crystal  symmetry  system  theory  remark  result  experiment
SnF2Br2  Cmmm  +1.2% biaxial strain parallel to (010)  r²SCAN+D3(BJ)  -  longest Sn–neighbour distance in the first coordination sphere 2.114 Å; out-of-plane strain normal to (010) -0.327 %  -
NbMoCo4  F-43m  -3.6% biaxial strain in the (001) plane, other dimensions held  PBE  -  density of electronic states g(E) within roughly 0.2 eV on either side of the Fermi level 1.619 states/eV per atom  -
wurtzite InN  P63mc  +2% biaxial strain in the (0001) plane  LDA  doubtful: it includes the strain energy of another functional's geometry  energy relative to the unstrained structure 12.22 meV atom⁻¹  -
W3GaN (tungsten gallium nitride)  Pm-3m  -  r2SCAN  -  density of electronic states g(E) within roughly 0.2 eV on either side of the Fermi level 0.474 states/eV per atom  -
KSbS2  C2/c  +1.12% shear, axes [001] and [010]  BLYP  -  m_h* (harmonic average over directions) 0.957 m_e  -
rock salt ZrN  Fm-3m  -1.5% biaxial strain parallel to (001)  MACE-MPA-0 (machine-learned potential)  -  atomic volume 12.0 A^3/atom  unstrained ZrN (Fm-3m): volume 11.99 Å³/atom (diffraction)
GaBAsSb  P3m1  -  PET-MAD-S 1.6 (machine-learned potential)  doubtful: it relaxed to a cell whose proportions differ from the given one's by over 8%  lowest ω_opt(Γ) (< 0 if imaginary) 29.42 cm⁻¹  -
Hf3CrN4 (hafnium chromium nitride)  C2/m  -  r2SCAN  -  density of electronic states g(E) within roughly 0.2 eV on either side of the Fermi level 0.375 states/eV per atom; spin polarization near E_F -3.41 %; largest local spin magnetic moment μ_spin 1.767 μ_B  -
AlB3N4  R3m  pressurized to 4.5 GPa  LAK  -  m_h* (harmonic average over directions) 0.883 m_e  -
K2NiF4-type Ca2SiO4  I4/mmm  -  r2SCAN  -  volumetric mass density 3.842 g/cm3; average nearest-neighbor distance 1.945 Å; unit-cell parameter a 3.570 Å; c lattice constant 11.68 Å; closest interatomic contact involving calcium 2.320 Å  a = 3.564, c = 11.66 Å (powder); Ca2SiO4 (belite): density 3.28 g/cm³
In2B2AsSb3  Imm2  pressurized to 0.5 GPa  r2SCAN  -  density of electronic states g(E) within roughly 0.2 eV on either side of the Fermi level 0.404 states/eV per atom  -
α-Cs3Sb2Cl9  P321  -  revPBE+D3(BJ)  -  calculated bandgap energy 2.19 eV  optical gap 2.86 eV (single crystal, 295 K, UV-vis absorption edge)
Cu2CoSe3 (copper cobalt selenide)  P-6m2  -  HSE06  -  net magnetic moment μ 0.42 Bohr magnetons per atom  -
Cu2ZnSiSe4  I-4  -  PET-OMat-S (machine-learned potential)  -  formation enthalpy -0.40 eV atom⁻¹  -
4H-SiC  -  pressurized to 6 GPa  r2SCAN  -  atomic volume 10.1 A^3/atom  SiC (R3m) at ambient pressure: volume 10.33 Å³/atom (diffraction)
Mn2ZnAl intermetallic  P4/mmm  [001] axis strained uniaxially by +1.6%  PBEsol  -  atomic volume 12.8 A^3/atom  -